Simulation summary

Calculations on Na3InP2 (Ibam) (biaxial ε∥ = -3%, (001) plane) with DSH yield a calculated electronic band gap of 1.9 eV. Experiment gives unstrained Na3InP2 (P21/c) a band gap of 1.37 eV (powder, UV-Vis reflectance). Calculations on Rh2CuPb (Fm-3m) with LDA+SOC yield a calculated electronic band gap of 0.0 eV. With DFT-PBEsol, we obtain for wurtzite InN (P63mc) (+3% shear strain between [1-100] and [0001]) a calculated electronic band gap of 0.0 eV. Measurements on unstrained InN (P63mc) find a band gap of 0.7 eV (photoluminescence). Calculations on TaNbPt8 (P4/m) with HSEsol+SOC yield a calculated electronic band gap of 0.0 eV. Calculations on ordered Sr0.5Ca1.5Zn (P4mm) with DFT-PBEsol yield a calculated electronic band gap of 0.0 eV. Calculations on Mg2Zn4TeSSe4 (C2/m) with DFT-PBEsol yield a calculated electronic band gap of 0.0 eV. Calculations on LiBa2CuAs2 (P-6m2) with DFT-HSE06 yield a calculated electronic band gap of 1.1 eV. Calculations on WRh2Cu (Pmmm) with DFT-HSE06 yield a calculated electronic band gap of 0.0 eV. Calculations on CdBe4S4Se (I-4m2) with DFT-HSE06 yield a calculated electronic band gap of 3.7 eV. Calculations on Al2S3 (Imm2) (in the Al2Se3 lattice) with mTASK yield a calculated electronic band gap of 4.1 eV. Experiment gives unstrained Al2S3 (P61) a band gap of 4.1 eV. With DD-RSH-CAM+SOC, we obtain for Li2KI3 (P-4m2) (at a pressure of 4 GPa) a calculated electronic band gap of 5.9 eV. Calculations on ordered MgS0.8Te0.2 (I-4m2) with DFT-HSE06 yield a calculated electronic band gap of 2.5 eV. Calculations on ZrVN (P3m1) with PBEsol+DMFT yield a calculated electronic band gap of 0.0 eV. With DFT-r2SCAN, we obtain for MnNiGa (I4mm) a calculated electronic band gap of 0.0 eV. Calculations on B27 TiSi with DFT-HSE06 yield a calculated electronic band gap of 0.0 eV. As measured, TiSi (Pnma) has a band gap of 0 eV (metallic, no gap). With B3LYP, we obtain for SnSi3O8 (C2/m) a calculated electronic band gap of 5.8 eV.